compound, space group, system, functional, remark, net magnetic moment μ [Bohr magnetons per atom], experiment
Nb2VZr, Imm2, -, r²SCAN, -, 0.6, -
Co2In3, P-3m1, -, r²SCAN, -, 0.4, -
FePdZr2, P4/mmm, -, r2SCAN+SOC, -, 0.2, -
vanadium ditelluride (VTe2), R3m, -, r2SCAN+D3(BJ), -, 0.3, -
Fe3N2, I4/mmm, -, r²SCAN, not the ground state, 0.0, -
ThCr2Si2-type Co2LaP2, I4/mmm, at 6 GPa, WC, -, 0.2, "Co2LaP2 (I4/mmm): net moment 0.184 μB/atom (at 2 K, from Arrott plots of the magnetisation, on a single crystal)"
Fe2O7Sb2, C2/m, -, PBEsol, not the ground state, 0.7, -
cobalt(II) oxide (CoO), P4_2/mmc, on the lattice of CrO, PBEsol, -, 0.5, -